DFT (PBE) run on ZrSi [Cmmm, no. 65], on the lattice of TiSi finished: density of states within about 0.2 eV of the Fermi level = 0.327 states/eV per atom, mean Fermi velocity = 7.933 10⁵ m/s
DFT (PBEsol) run on W2N [I41/amd, no. 141] finished: formation energy = -0.24 eV/atom [experimental value: W2N (face-centred cubic, Fm-3m): formation enthalpy -0.249 eV/atom]
r2SCAN meta-GGA run on Ru4GeSi3 [R3, no. 146], +1.2% uniaxial strain along [0001] finished: energy relative to the unstrained cell = 1.946 meV/atom, uniaxial stress, positive in tension = 3.954 GPa
DFT (PBE) run on zinc-blende BP finished: volume = 11.7 Å³/atom [experimental value: volume 11.77 Å³/atom (diffraction)]
DFT (PBE) run on In2PSb [R3m, no. 160] finished: lowest optical phonon at the zone centre (negative if imaginary) = 40.85 cm⁻¹
optB86b-vdW run on Zr2NS [P4/mmm] finished: density of states within about 0.2 eV of the Fermi level = 0.538 states/eV per atom, mean Fermi velocity = 7.875 10⁵ m/s
r2SCAN meta-GGA run on GeSb2Se2Te2, 2D slab (remark: doubtful: it includes the strain energy of another functional's geometry) finished: formation energy = -0.13 eV/atom
DFT (PBEsol) run on SrHCl [P63/mmc, no. 194] finished: volume = 19.3 Å³/atom [experimental value: SrHCl (P4/nmm): volume 19.55 Å³/atom (diffraction)]